| Formula | Symmetry | Case | Theory | Remark | Result | experiment |
|---|---|---|---|---|---|---|
| tetragonal SrHfO3 | - | Ru substituting for Hf, 1 out of 6 | PBEsol | - | total spin magnetic moment of the cell 2 Bohr magnetons; largest single-site spin moment (m_max) 1.184 Bohr magnetons | - |
| BaCo2S3 | Cmcm, no. 63 | Se substituting for S (4-fold site), 1 out of 12 | PBEsol | doubtful: it relaxed to a cell whose proportions differ from the given one's by over 8% | substitution energy E_sub 0.57 eV | - |
| RbGdO2 | R-3m, no. 166 | S substituting for O, 1 out of 14 | HSE06 | - | calculated largest eigenvalue gap in the neighborhood of the Fermi level 4.430 eV; calculated energy of the lowest unoccupied state relative to the highest occupied state 4.430 eV; total spin magnetic moment of the cell 49 Bohr magnetons; largest single-site spin moment (m_max) 6.941 Bohr magnetons | - |
| ordered Sn0.25Ge0.75 | C2, no. 5 | neutral Ge-site vacancy (site 3 of 5), calculated in a cell of 36 atoms | HSE06 | - | DOS within ~0.4 eV of EF 0.157 states/eV per atom | - |
| AlSi2O6 | C222 | neutral H interstitial, 36-atom cell, from the pure elements | PBEsol | - | formation enthalpy -1.64 eV | - |
| zircon-type LuVO4(100) surface | I41/amd, no. 141 | thickness t = 3.5 Å | HISS+SOC | - | calculated smallest valence-to-conduction band gap at the same k-point 5.852 eV | bulk LuVO4 (I41/amd): band gap = 3.76 eV (optical absorption) |
| CaPt2Ga2 | - | thin (100)-oriented layer, thickness: approx. 8 Å, indexing: ordered cell | r2SCAN | - | DOS within ~0.2 eV of EF 0.402 states/eV per atom | - |
| PbSb2O6-type CaSb2O6 | P-31m | - | SCAN | - | hole conductivity effective mass (directional harmonic mean) 3.253 m_0 | - |